DFT results

Q: What does HSE06+D3 give for a 2D sheet of GaTeSiAs (P3m1, no. 156) (3 layers)?
A: The average nearest-neighbour interatomic distance is 2.453 angstrom, the height difference Δz between the highest and lowest atoms is 21.47 angstrom and the average layer spacing d_avg is 8.355 angstrom.

Q: What does HSE06 give for the (010) facet of BaAgSbSe₃ (P2₁/m, no. 11) (4.2 Å film)?
A: The EA is 2.73 eV.

Task: estimate the MS1 result for Nb₂Fe₃Al (P6₃/mmc, no. 194).
Answer: net magnetic moment μ 0.73 μB/atom

Task: estimate the sX-LDA result for O-site S (SO) (next to 1 Mn) in Sr₄RuMnO₈ (Cmmm, no. 65) (1 in 16) (remark: not the ground state).
Answer: net spin magnetisation per cell 14 μB and maximum atom-resolved spin moment 3.998 μB

Q: What does r2SCAN give for Ga4N3As (Cm)?
A: The volume per atom is 13.9 Å3/atom.

Task: estimate the HSE06 result for the (101) facet of V₅WRu₄ (P4/mmm, no. 123) (11.7 Å film) (remark: doubtful: it includes the strain energy of another functional's geometry).
Answer: surface energy 3.02 J m⁻²

Q: What does r2SCAN give for N substituting for O (site 2 of 2) in BaSnO3 (I4/mcm) (1 in 18) (remark: doubtful)?
A: The net spin magnetisation per cell is 1 μB and the maximum atom-resolved spin moment is 0.588 μB.

Q: What does PET-MAD-S 1.6 (machine-learned potential) give for the (001) facet of rocksalt PbPo (13.1 Å film)?
A: The surface energy is 0.15 J m⁻².

Task: estimate the r2SCAN result for the neutral Cr self-interstitial (Crᵢ) in MgCrF₆ (P312, no. 149) (24-atom cell, from the pure elements) (remark: doubtful).
Answer: formation energy -6.60 eV

Task: estimate the optB88-vdW result for the neutral Sr self-interstitial (Srᵢ) in BaSrSiO₄ (P2₁/m, no. 11) (56-atom cell, from the pure elements) (remark: doubtful: it includes the strain energy of another functional's geometry).
Answer: formation energy 4.67 eV

Q: What does r2SCAN give for Ca₃Pd (Pnma, no. 62)?
A: The formation energy from the elements is -0.43 eV per atom.

Q: What does PET-OMat-S (machine-learned potential) give for a neutral Ag-on-In antisite (AgIn) in YScAgIn (F4̄3m, no. 216) (32-atom cell, from the pure elements)?
A: The formation energy is 0.46 eV.

Task: estimate the r2SCAN result for Al-site Zn (ZnAl) (site 3 of 3) in SrAl₁₂ (C2/m, no. 12) (1 in 24).
Answer: energy of substitution -0.03 eV

Task: estimate the HSE06 result for the (110) surface of Ta4WMo (P4/mmm) (9.1 Å film).
Answer: density of states within about 0.2 eV of the Fermi energy 0.650 states/eV per atom

Q: What does PBEsol+D3(BJ) give for a neutral S-site vacancy (VS) (site 2 of 3) in InGaS₃ (P6₁, no. 169) (30-atom cell, from the pure elements) (remark: doubtful: it includes the strain energy of another functional's geometry)?
A: The formation energy is 2.42 eV.

Q: What does HSE06 give for Ti-site vanadium (6-fold site) in Ti₃NiGe₂Si₂ (Pm, no. 6) (1 in 12)?
A: The energy of substitution is 0.39 eV.

Task: estimate the PBEsol result for D019 WIr3 (P63/mmc).
Answer: volume per atom 14.3 Å3/atom
When WIr3 (P63/mmc) is measured, the volume is 14.35 Å³/atom (diffraction).

Task: estimate the LDA result for the (112̄0) facet of CaYSeS (R3m, no. 160) (4.0 Å film) (remark: doubtful: it includes the strain energy of another functional's geometry).
Answer: surface energy 1.07 J m⁻²

Task: estimate the r2SCAN result for the neutral Ge self-interstitial (Geᵢ) in SrMgIrGe₂ (I4̄m2, no. 119) (25-atom cell, from the pure elements) (remark: doubtful: the cell, or its vacuum, may be too small for this result).
Answer: formation energy 1.58 eV

Task: estimate the LDA result for a neutral Cu vacancy (9-fold site) in TiCu2Al3 (Pm) (24-atom cell).
Answer: density of states within about 0.4 eV of the Fermi energy 0.473 states/eV per atom

Q: What does HSE06 give for La₄SbN₂ (Cmcm, no. 63)?
A: The density of states within about 0.4 eV of the Fermi energy is 0.462 states/eV per atom.

Q: What does LDA give for the (110) surface of Mg4In2N (I41/amd) (7.7 Å film) (remark: doubtful)?
A: The density of states within about 0.2 eV of the Fermi energy is 0.402 states/eV per atom.

Task: estimate the PBEsol result for Ti₄ZnGeC₂ (P6̄m2, no. 187).
Answer: C33 267.6 GPa, C44 81.84 GPa, Poisson's ratio from the Hill-averaged bulk and shear moduli 0.233, polycrystalline longitudinal sound velocity 7.066 km/s, transverse acoustic velocity vT in polycrystalline form 4.170 km/s and Debye temperature derived from elastic moduli 582.0 K

Q: What does r2SCAN give for Pd₁₂CuSn₃ (P4/mmm, no. 123)?
A: The density of states within about 0.4 eV of the Fermi energy is 0.651 states/eV per atom.